Computed values

PBEsol run on Pd-Ag compound Pd13Ag3 [Amm2], neutral Pd vacancy (V_Pd) (site 4 of 7), 32-atom simulation cell finished: density of states within about 0.4 eV of the Fermi level = 1.331 states/eV per atom
MS-PBEl run on Ta-Nb-Cr-Ru compound TaNbCrRu [P4mm], (110) slab, slab thickness = 10.9 Å finished: computed band gap = 0.00 eV
PBEsol run on NiGaSn [F-43m], neutral Ni vacancy, 24-atom cell finished: density of states within about 0.4 eV of the Fermi level = 0.378 states/eV per atom
PBEsol run on Ni-Ag-Cu compound Ni2AgCu3 [P4/mmm] finished: volume = 11.9 Å³ per atom
PBEsol run on chalcopyrite CuGaTe2 [I-42d], Zn-for-Cu substitution (Zn_Cu), +2% biaxial strain in the (001) plane, 1/8 doping finished: lattice constant a = 6.104 Å, lattice constant c = 11.82 Å, mean distance from the doped site to its 4 nearest neighbours = 2.646 Å, change in volume per atom = 1.260 %
PBEsol+DMFT run on spinel Ni2GeO4, Se-for-Ni substitution (Se_Ni), 1 out of 8 finished: largest lasting moment of a d shell in the paramagnet = 1.889 μB, largest instantaneous moment of a d shell = 1.920 μB
optB88-vdW run on rocksalt HfC [Fm-3m], Pd-for-Hf substitution (Pd_Hf), 12.5% Pd doping finished: density of states within about 0.4 eV of the Fermi level = 0.164 states/eV per atom
r²SCAN+D3(BJ)-ATM run on Y-Pt-Zn compound Y2PtZn3 [Pmm2], neutral Zn vacancy (V_Zn) (next to 2 Pt and 1 Zn), 24-atom simulation cell, with respect to the elemental phases finished: defect formation energy = 1.35 eV
PBEsol run on Ba2LaTaO6 [R-3], S substituting for O, 1 in 18 finished: computed widest gap near the Fermi level = 2.767 eV, computed gap between filled and empty levels = 2.767 eV
PBEsol run on lead palladium oxide Pb3PdO4 [I4/mmm] finished: reflectance at 589 nm = 41.29 %, refractive index at 589 nm = 3.773, extinction coefficient at 589 nm = 1.711, refractive index at 193 nm = 1.398, extinction coefficient at 193 nm = 2.102
TM run on titanium ruthenium nickel silicide Ti4RuNi3Si4 [Pm], neutral Si vacancy (V_Si) (site 4 of 4), 24-atom simulation cell finished: density of states within about 0.4 eV of the Fermi level = 0.771 states/eV per atom
PBEsol run on La-Y-Zn-Ga compound LaY3Zn3Ga [R3m] finished: bulk modulus = 63 GPa
N12 run on Cu-In-Sn compound CuInSn [P4/nmm] finished: volume = 21.3 Å³ per atom
HSE03 run on pyrite PdN2 [Pa-3], (110) slab, slab thickness = 5.1 Å (remark: doubtful) finished: work function = 4.88 eV
r²SCAN+D3(BJ) run on platinum vanadium sulfide PtV2S6 [C2/m], 2D slab, number of layers: 2 finished: mean distance to the nearest neighbour = 2.342 Å, height between the outermost atoms = 9.257 Å, mean spacing of the layers = 5.755 Å
r2SCAN run on HfWS4 [P21], (100) surface, 5.6 Å film (remark: doubtful) finished: work function = 5.47 eV
HSE06 run on Ta-W-Mo compound TaW2Mo4 [Cm], (010) slab, slab thickness = 7.9 Å finished: work function = 4.07 eV
LDA run on Fe-Co-Ni compound Fe6Co5Ni [P-3m1], (10-10) slab, slab thickness = 10.3 Å (remark: doubtful: it includes the strain energy of another functional's geometry) finished: surface energy = 3.31 J/m²
PBEsol run on indium chromium sulfide InCrS3, neutral In vacancy (V_In) in a sheet, 20-atom simulation cell, with respect to the elemental phases (remark: doubtful: this method may have relaxed the cell to another structure than the given one) finished: defect formation energy = 2.80 eV
PBEsol run on Ir3Co4Pt [P4mm] finished: net moment = 0.74 μB per atom
AM05 run on scandium hafnium nitride Sc2HfN2 [R-3m], neutral Sc vacancy (V_Sc), 35-atom simulation cell finished: density of states within about 0.4 eV of the Fermi level = 0.538 states/eV per atom
r2SCAN run on Fe-Ga compound FeGa3 [P42/mnm] finished: computed widest gap near the Fermi level = 0.609 eV, computed gap between filled and empty levels = 0.609 eV
MACE-MPA-0 (machine-learned potential) run on GaAlNP [Pmc21], (110) slab, slab thickness = 12.1 Å finished: surface energy = 0.69 J/m²
r²SCAN+D3(BJ) run on cobalt oxide CoO2 [R-3m], 2D slab, number of layers: 4 finished: computed band gap = 0.00 eV
N12 run on Mg-Hf-Ni compound MgHfNi4 [F-43m], neutral Hf-on-Mg antisite (Hf_Mg), 24-atom simulation cell finished: density of states within about 0.4 eV of the Fermi level = 0.740 states/eV per atom
TM run on In3Ga4As2Sb5 [P1], neutral Sb vacancy (site 4 of 5), 28-atom cell, from the pure elements (remark: doubtful: it includes the strain energy of another functional's geometry) finished: defect formation energy = 2.43 eV
r2SCAN run on Zn3Al2Si3N8 [Pm], C substituting for N (site 6 of 8), 1 in 16 finished: density of states within about 0.4 eV of the Fermi level = 0.076 states/eV per atom
r2SCAN run on Y-Pt-Ga compound Y6Pt13Ga4 [Im-3m] finished: lattice constant a = 9.497 Å [measured: a = 9.447 Å (293 K, diffraction)]
LDA run on BaSn2Te3 [Pmc21] finished: computed smallest direct gap = 0.497 eV
rev-vdW-DF2 run on ScBN2 [C2/m], (001) slab, slab thickness = 9.8 Å finished: computed band gap = 0.00 eV
HISS+SOC run on TaGaOCl4 [C2], sheet, 1 layer finished: ionization potential = 7.87 eV
MACE-MPA-0 (machine-learned potential) run on Sc4GaGeC2 [P-6m2], (11-20) surface, 8.2 Å film finished: surface energy = 1.32 J/m²